Computed values

GaAlNSb (P3m1) by rVV10 → atomic volume 19.8 Å^3/atom
rocksalt molybdenum mononitride by r²SCAN → atomic volume 10.1 Å^3/atom [observed: MoN (P63mc): volume = 10.01 Å³/atom (diffraction)]
nickelskutterudite (NiAs<sub>3</sub>) by SevenNet-l3i5 (machine-learned potential) → atomic volume 18.4 Å^3/atom
NbGeO4 (P2/c) by MACE-MPA-0 (machine-learned potential) → atomic volume 11.0 Å^3/atom
ReSnS<sub>2</sub>Te<sub>2</sub> (P-6m2) by rev-vdW-DF2 → atomic volume 23.7 Å^3/atom
RbK5Cl6 (C2/m), +0.75% biaxial strain in the (100) plane by PET-MAD-S 1.6 (machine-learned potential) → atomic volume 32.2 Å^3/atom
Ga<sub>2</sub>AlInAs<sub>3</sub>Sb (Pmm2), -1.5% biaxial strain in the (010) plane by PBEsol → atomic volume 24.9 Å^3/atom
silica (P6<sub>3</sub>22) by PBEsol → atomic volume 16.0 Å^3/atom [observed: SiO2 (P3121): volume = 12.58 Å³/atom (diffraction)]